Computed values

Br2ITl3 (space group No. 187), (11-20) facet, t_film = 9.1 Å / DFT (r2SCAN) (remark: doubtful: it includes the strain energy of another functional's geometry) / surface energy 0.1 J/m2
ordered SnTe0.25S0.75Se (space group No. 156) / HSE06@PBE / theoretical smallest direct gap 1.349 eV
C2WZr (space group No. 187), (11-20) facet, t_film = 9.1 Å / optB88-vdW / density of states within about 0.2 eV of the Fermi level 0.619 states/eV per atom
HfK2S6Sb2 (space group No. 147), (10-10) facet, t_film = 11.7 Å / DFT (PBEsol) / electron affinity 2.6 eV
ordered Si1.5Ge0.5C (space group No. 119), (100) facet, t_film = 8.2 Å / DFT-LDA / work function 4.6 eV
CMoW (space group No. 18), P dopant on a C site (P_C) (next to 2 Mo and 4 W), 12.5% P-doped / DFT (PBEsol) (remark: doubtful: the average over energy may be far from the value at the Fermi level itself, and can even change the other way) / density of states within about 0.4 eV of the Fermi level 0.553 states/eV per atom
1T-tantalum disulfide (space group No. 164) / r2SCAN+D3(BJ) / volume 19 Å³/atom; vs observed: TaS2 (Fmm2): volume 35.06 Å³/atom (diffraction)
β-Ge3N4 (space group P63/m) / DFT (PBEsol) (remark: doubtful) / energy of formation -0.2 eV/atom; vs observed: Ge3N4 (phase not stated): formation enthalpy -15.1 kcal/mol, or -0.0935 eV/atom (298 K)
cobalt monoboride (space group No. 62), (001) facet, t_film = 7.8 Å / DFT (PBE) / work function 5.1 eV
rocksalt calcium telluride, (110) facet, t_film = 15.6 Å / revPBE / ionization energy 4.2 eV
monoclinic aluminum niobate, (100) facet, t_film = 11.6 Å / DFT (PBE) / electron affinity 4.5 eV
SnPtS4 (space group P2/m) / SevenNet-0+D3(BJ) (machine-learned potential) / volume 20 Å³/atom